Calculated properties

Crystal	Space group	Case	measured	Functional	Remark	Result
CsKH2Cl4	I422, tetragonal	keeping the CsKH2Br4 lattice	-	TPSSh	-	calculated E_g^dir 6.113 eV
Ga8Te3Se	Amm2	-	-	HSE06 hybrid DFT	-	calculated bandgap energy 0.0 eV
NbRu2Co	Pmm2	-	-	SOGGA	-	enthalpy of formation -0.1 eV/atom
Fe6PtNi	I4/mmm	-	-	EAM (force field)	-	atomic volume 12 Å^3/atom
TaPt2S3Se3	Cm, monoclinic	biaxial ε_∥ = +3.6%, (100) plane	-	vdW-DF-cx	-	N(E) within ~0.2 eV of E_F 0.523 states/eV per atom
MgSnCl6	R-3, rhombohedral	-	-	SevenNet-0 (machine-learned potential)	without LO-TO splitting	highest phonon wavenumber at q = 0 (without LO–TO splitting) 297 cm^-1
Ca3NdPd4	P4/mmm, tetragonal	-	-	PBEsol+SOC	-	net magnetic moment μ 0.4 Bohr magnetons per atom
Mn3Fe3Co2Ni2	P4mm, tetragonal	biaxial ε_∥ = -0.75%, (001) plane	-	DFT (PBEsol)	doubtful	net magnetic moment μ 0.8 Bohr magnetons per atom
C24H22N2O4	P-1, triclinic	-	-	non-SCC DFTB+LJ (tight binding)	-	electron effective mass m* 4.86 m_0
MgB4	Pnma	+2.4% biaxial strain in the (100) plane	-	HSE06 hybrid DFT	-	calculated bandgap energy 0.7 eV
CsIrF6	R-3m, rhombohedral	[0001] axis strained uniaxially by -0.75%	-	PBEsol+SOC	-	net magnetic moment μ 0.1 Bohr magnetons per atom
SrCu3InTe4	Ama2, orthorhombic	-	-	DFT (PBEsol)	-	enthalpy of formation -0.4 eV/atom
Ni5GaAs	P4/mmm	-	-	r2SCAN meta-GGA	-	atomic volume 12 Å^3/atom
Fe2CoPd3Ni2	R3m, rhombohedral	-	-	DFT (PBEsol)	-	atomic volume 12 Å^3/atom
TiCo4Ge3	I4/mmm	+2.4% biaxial strain in the (001) plane	-	PET-OMat-S (machine-learned potential)	-	atomic volume 13 Å^3/atom
CoAgCu3	R3m	-3% biaxial strain in the (0001) plane	-	r2SCAN meta-GGA	-	calculated bandgap energy 0.0 eV
NaCaInF6	P3, trigonal	-	-	HSE06 hybrid DFT	-	crystal density 4.574 g/cm^3; mean NN distance 2.257 Å; lattice parameter a 5.929 Å; unit cell dimension c 3.481 Å; average nearest-neighbor distance at the 9-coordinate In site 2.260 Å
Mg2Fe3Al	R-3m, rhombohedral	-	-	DFT-LDA	-	frequency of the lowest Γ-point optical mode (negative values denote imaginary frequencies) 122.2 cm^-1
Sr2Sc2O5	P4/mmm	-	-	DFT (PBEsol)	-	electron effective mass m* 0.74 m_0
NaHgN3O6	R3, rhombohedral	-	-	BEEF-vdW	-	atomic volume 16 Å^3/atom
PbHg2ZnTe4	I-4, tetragonal	-	-	vdW-DF-C09	-	atomic volume 35 Å^3/atom
carbon dioxide	P42/mnm, tetragonal	-	-	rVV10	-	enthalpy of formation -1.4 eV/atom
Zn2PN3	Cmc21	+1.2% uniaxial strain along [100]	Zn2PN3 (Cmc21): optical gap = 3.7 eV (at an unstated temperature, by diffuse reflectance spectroscopy, on a powder)	r2SCAN meta-GGA	-	calculated bandgap energy 3.1 eV
C24H18N6	P-1, triclinic	at 1 GPa	-	HSE06+D3	-	calculated E_g^dir 0.613 eV
La2PdPtGe2N2	P-4m2, tetragonal	-	-	PET-OMat-S (machine-learned potential)	-	isotropic shear modulus μ (Hill approximation) 41.69 GPa; Young's modulus (Voigt–Reuss–Hill average) 112.2 GPa; elastic modulus C11 132.6 GPa; elastic modulus C12 102.6 GPa; elastic modulus C13 107.6 GPa; elastic modulus C33 231.7 GPa
FeCo4Zn2Sn	P4/mmm, tetragonal	-	-	DFT (PBEsol)	-	enthalpy of formation 0.0 eV/atom
C18H16N4O2	P-1, triclinic	-	-	r2SCAN+D3(BJ)	doubtful	electron effective mass m* 5.13 m_0
Ca2GdIr	Cmcm	-	-	DFT (PBEsol)	-	enthalpy of formation -0.4 eV/atom
Nb2Co4AlGa	I-4m2, tetragonal	-	-	PET-OMat-S (machine-learned potential)	-	isotropic shear modulus μ (Hill approximation) 68.22 GPa; Young's modulus (Voigt–Reuss–Hill average) 182.1 GPa; highest Γ-point phonon frequency of the simulation cell 343.3 cm^-1; configurational energy relative to the ordered P4/mmm structure containing 100% unlike pairs 115.2 meV/atom; Poisson's ratio from the Hill-averaged bulk and shear moduli 0.335; polycrystalline longitudinal elastic wave velocity v_l 5.792 km/s
Cs2LiInCl6	Fm-3m, cubic	-	-	vdW-DF-cx	-	isotropic shear modulus μ (Hill approximation) 16.12 GPa; Young's modulus (Voigt–Reuss–Hill average) 39.99 GPa; elastic modulus C11 45.50 GPa; elastic modulus C12 15.76 GPa; elastic modulus C44 17.01 GPa
Au4Zn2Al	I4/mmm, tetragonal	biaxial ε_∥ = +2.4%, (001) plane	-	DFT-LDA	-	calculated bandgap energy 0.0 eV
PtNiCu3Al5	P4mm	-	-	BEEF-vdW	-	enthalpy of formation -0.4 eV/atom